Computed values

TiCoBe4 (Cmmm, No. 65) by DFT-r2SCAN → net magnetic moment μ 0.00 μB per atom
LaPd2O6 (P-31m, No. 162) by DFT-r2SCAN → V/N 13.4 A^3/atom
Cs2Tl5SbF10 (P4mm, No. 99) by r2SCAN+rVV10 → D_calc 6.74 g/cm3, energy relative to competing phases 59 meV atom⁻¹, cohesion energy 3.66 eV/atom
BaMgBi2 (Imm2, No. 44) by DFT-r2SCAN → net magnetic moment μ 0.00 μB per atom
PaAl3 (R-3m, No. 166) by DFT-r2SCAN → rigidity modulus 62 GPa, Young's modulus (Y) 155 GPa
ThO2 (P42/mnm) by DFT-r2SCAN → V/N 17.3 A^3/atom; vs experiment: ThO2 (Fm-3m): volume = 14.63 Å³/atom (diffraction)
KGaB2O5 (C2, No. 5) by DFT-HSE06 → calculated bandgap 6.20 eV
CdSiN2 (Pna21) by evGW0 from r2SCAN → minimum vertical QP gap in eigenvalue-only self-consistent GW with fixed W (evGW0) 3.73 eV
HfOsSi (Amm2, No. 38) by DFT-r2SCAN → V/N 15.6 A^3/atom
oP10-chromium tetraboride by DFT-PBE → E_form -0.31 eV/atom
NaFeO2 (P41212), transition: Néel by r2SCAN+U fit to orders → MFA antiferromagnetic transition temperature T_N by energy-mapping analysis 1155 K, Curie-Weiss temperature from energy mapping -1219 K, width of the magnon spectrum from mapping the energies of magnetic orders onto a spin model 119 meV, spin-wave velocity (total-energy mapping) 35.6 km/s
ScMnB4 (P6/mmm, No. 191) by DFT-r2SCAN → V/N 8.8 A^3/atom
CsAu2As (Fd-3m) by DFT-r2SCAN → E_form -0.35 eV/atom
Y2NbReN6 (Pc, No. 7) by DFT-r2SCAN → electronic part of the relative permittivity at the r²SCAN level 11.75
FeCoAl5 (Cm) by DFT-r2SCAN → rigidity modulus 83 GPa, Young's modulus (Y) 202 GPa
indium oxide chloride (Pmmn, No. 59) by vdW-DF3-opt2 → calculated offset of the lowest direct gap above the band gap Eg in a free-standing single layer 0.22 eV, isolated-layer ionization energy IE (work function if metallic) 7.89 eV, vacuum potential step across an isolated monolayer 0.00 eV, calculated ΔEg (free-standing 1L − bulk) 0.33 eV, isolated-layer net areal moment density m/A 0 μB per nm²
K2FeSiO4 (Pc, No. 7) by DFT-r2SCAN → E_form -2.22 eV/atom
Na2CuBe3P3 (Cm) by r2SCAN+rVV10 → bulk modulus B 63 GPa
TaZnAl (Cmcm, No. 63) by DFT-r2SCAN → D_calc 10.14 g/cm3, energy relative to competing phases -77 meV atom⁻¹, cohesion energy 4.68 eV/atom, N(EF) 0.18 per eV per atom
K2Ni3Te4 (Fmmm) by DFT-PBE → V/N 28.9 A^3/atom
(H3O)AlF4 (C2/m, No. 12) by DFT-HSE06 → calculated direct band gap 9.50 eV
lead(II) carbonate (Pmmn, No. 59) by r2SCAN+rVV10 → V/N 12.1 A^3/atom; vs experiment: PbCO3 (Pnma): volume = 13.54 Å³/atom (diffraction)
LiMn2Ti3O8 (C2/m, No. 12) by DFT-r2SCAN → E_form -2.72 eV/atom
(H3O)LiSO4 (R3, No. 146) by DFT-HSE06 → calculated bandgap 7.38 eV
BaHfBr6 (P-1, No. 2) by r2SCAN+rVV10 → V/N 33.0 A^3/atom
silicon(IV) oxide (P-4m2, No. 115) by DFT-PBE → D_calc 1.59 g/cm3, energy relative to competing phases 25 meV atom⁻¹, cohesion energy 6.36 eV/atom; vs experiment: SiO2 (amorphous, fused quartz): density = 2200 kg/m³ (298 K); SiO2 (phase not stated): cohesive energy = 433 kcal/mol
potassium tetrafluoroaurate(III) (I4/mcm, No. 140) by DFT-r2SCAN → D_calc 5.07 g/cm3, energy relative to competing phases -109 meV atom⁻¹, cohesion energy 3.26 eV/atom; vs experiment: density = 5.07 g/cm³ (KBrF4 type, powder, X-ray density)
CdSb2O6 (P-31m) by DFT-PBE → D_calc 6.21 g/cm3, energy relative to competing phases -68 meV atom⁻¹, cohesion energy 4.09 eV/atom
cadmium(II) carbonate (P-62c, No. 190) by DFT-HSE06 → calculated bandgap 4.38 eV
CeFeSnH2 (Cmcm, No. 63) by DFT-r2SCAN → V/N 15.0 A^3/atom
SeO2 (Pbcm) by r2SCAN+rVV10 → rigidity modulus 21.1 GPa, Young's modulus (Y) 51.7 GPa
LiNbCo2 (Fm-3m, No. 225) by DFT-r2SCAN → calculated bandgap 0.00 eV